Simulation summary

Ba3Sn(PF6)8 (Cm) by HSE06+D3 → formation energy -2.97 eV per atom
L12 Ni3Pd (Pm-3m), (221) surface by r²SCAN → vacuum work function 4.51 eV
Mo24Se31 (P-1) by r²SCAN → bulk modulus K 34 GPa
monoclinic HfCr2InCs2Se8 (C2/m) by r²SCAN → atomic volume 30.8 Å3/atom
Ru5H (C2/m) by r²SCAN → atomic volume 11.9 Å3/atom
triclinic Be3Zn22S24 (P1) by r²SCAN → atomic volume 19.1 Å3/atom
rhombohedral AgGePH3Br3 (R3m) by HSE → computed band gap 2.26 eV
orthorhombic SnRa3Si3Se (Pnma) by HSE → computed band gap 1.36 eV
orthorhombic Sn2SrSe5 (Pbam) by r2SCAN+rVV10 → bulk modulus K 44 GPa
SrRh2As2 (I4/mmm), (105) surface by r²SCAN → γ_surf 0.71 J m-2
orthorhombic Hf2GeSi3 (Amm2), (100) face by r²SCAN → vacuum work function 4.44 eV
tetragonal perovskite NbSrO3 (I4/mcm), double counting: following, kelvin: 600 by r2SCAN+DMFT at 600 K, paramagnetic → DMFT gap in the paramagnetic phase 0.0 eV, m*/m_band (DMFT) 1.24
cubic BiLaO3 (P-43m) by r2SCAN+U → formation energy -2.61 eV per atom
KYZnTe3 (Cmcm) by r2SCAN+rVV10 → net magnetization 0.00 μB per atom
ZnRhO3 (C2/m) by r²SCAN → computed band gap 0.00 eV
triclinic Mo7TeO24 (P1), interstitial Cu (Cu(i)) by r²SCAN → total magnetic moment of the cell with one extra Cu atom relative to the pristine cell 1 μB
orthorhombic Cs2TeO4 (Pnma) by r2SCAN+rVV10 → bulk modulus K 25 GPa
orthorhombic Y2Sr5O8 (Cmcm) by HSE → computed E_g^dir 4.81 eV, computed E_g^SOC 4.73 eV
monoclinic Sn2Pd2Ir2Hf4SbAs (Pm) by r²SCAN → ρ_calc 13.02 g/cm3, E_hull (compound itself excluded from the hull) 259 meV per atom, cohesive energy E_c 5.64 eV per atom, electronic DOS g(E_F) 0.07 per eV per atom
YNi6Si6 (P4/nbm) by r²SCAN → atomic volume 12.9 Å3/atom
trigonal ScSiTe (P-3m1) by r2SCAN+rVV10 → net magnetization 0.00 μB per atom
TaSe3 (P21/m) by r2SCAN+rVV10 → ρ_calc 8.14 g/cm3, E_hull (compound itself excluded from the hull) 40 meV per atom, cohesive energy E_c 4.83 eV per atom, electronic DOS g(E_F) 0.24 per eV per atom
rhombohedral Sc4Ba3O9 (R-3m) by r2SCAN+rVV10 → net magnetization 0.00 μB per atom
trigonal CaSr2O3 (P-3m1) by a hybrid's calculation of manganese's light (HSE06 ΔSCF on r2SCAN+U's structure, scaled to measurement) → photon energy of Mn(II) emission 2.13 eV
monoclinic Y2O5C (C2/c) by r2SCAN+D4 → bulk modulus K 145 GPa
trigonal HgBa35O36 (P3m1) by r²SCAN → ρ_calc 6.29 g/cm3, E_hull (compound itself excluded from the hull) 33 meV per atom, cohesive energy E_c 5.09 eV per atom
cubic ReSeS (F-43m) by r2SCAN+rVV10 → formation energy -0.57 eV per atom
cubic MgCaCs2Cl6 (Fm-3m) by DD-RSH-CAM with spin-orbit coupling → computed band gap 8.82 eV
CaMgAsI (P3m1) by r2SCAN+rVV10 → ρ_calc 3.75 g/cm3, E_hull (compound itself excluded from the hull) 72 meV per atom, cohesive energy E_c 3.47 eV per atom
orthorhombic TiCaN2 (Pmc21) by GGA-PBEsol → net magnetization 0.00 μB per atom
TlBa6Sr6(O2)13 (P-1), (100) surface by r²SCAN (remark: may be polar) → γ_surf 0.47 J m-2
orthorhombic AgTmSe2 (Pnma) by HSE (remark: without spin-orbit coupling) → p-type Fermi surface complexity factor calculated with the HSE06 hybrid functional 4.0, smallest eigenvalue of the HSE06 hole effective mass tensor 0.56 m0, largest principal hole effective mass (HSE06) 1.04 m0, smallest HSE06-calculated vertical energy distance from the hole band to the next band near the VB edge 0.01 eV, assured N_v*K* for holes (HSE06) 4.0, assured HSE06 hole DOS effective mass 1.69 m0